First-principles data

rVV10 gives Hf2C in P-31m (on the lattice of Ta2C) a N(E) within ~0.2 eV of EF of 0.883 states/eV per atom.

HISS predicts that CsYIn₂Br₆ in R3 has a me* of 1.06 m0.

SOGGA predicts that NiAuAg₂ in R3m has a magnetic moment of 0.1 μB/atom.

r²SCAN+D3(BJ) gives Na2WO2F4 in C2/m a frequency of the lowest Γ-point optical mode (negative values denote imaginary frequencies) of -103.4 cm-1, an average electronic part of the relative permittivity of 2.347 and a static refractive index n(0) averaged over directions of 1.532.

DFT-PBEsol predicts that Be2Hg2ZnS5 in I-4m2 has an E_form of -0.6 eV/atom.

DFT-HSE06 gives CdGa₂Se₄ in P4̄2m (in the CdGa₂S₄ lattice) a calculated energy band gap of 2.4 eV. Experimentally, unstrained CdGa2Se4 (I-4) has a band gap of 2.43 eV (single crystal, photoelectric measurements).

DFT (LDA) predicts that BeCN2 in I-4m2 has a modulus of rigidity (Hill average) of 34.01 GPa, a VRH-averaged elastic modulus E of 93.96 GPa, an elastic stiffness constant C11 of 226.0 GPa, an elastic stiffness constant C12 of 10.14 GPa and an elastic stiffness constant C13 of 90.81 GPa.

DFT-r2SCAN predicts that cubic ZrO2 in Fm-3m has an average volume per atom of 11 Å³/atom. As measured, it has a volume of 10.99 Å³/atom (diffraction).

LAK gives Mn₂RuC₆N₆ in P3̄1m (remark: not the ground state) a maximum local spin moment of 4.510 Bohr magnetons.

DFT-PBEsol predicts that NbAs in I4₁md ((100) biaxial strain, ε = +1.2%) has a strain energy Es of 3.390 meV per atom and an average in-plane stress (tensile positive) of 2.752 GPa.

DFT-r2SCAN predicts that In₅AlNP₅ in Cm has an average volume per atom of 23 Å³/atom.

r²SCAN-L gives NiCu₂Sn in P4/mmm an E_form of 0.0 eV/atom. As measured, NiCu2Sn (alloy, Fm-3m) has a formation enthalpy of -56.39 kJ/mol (298 K, tin solution drop calorimetry).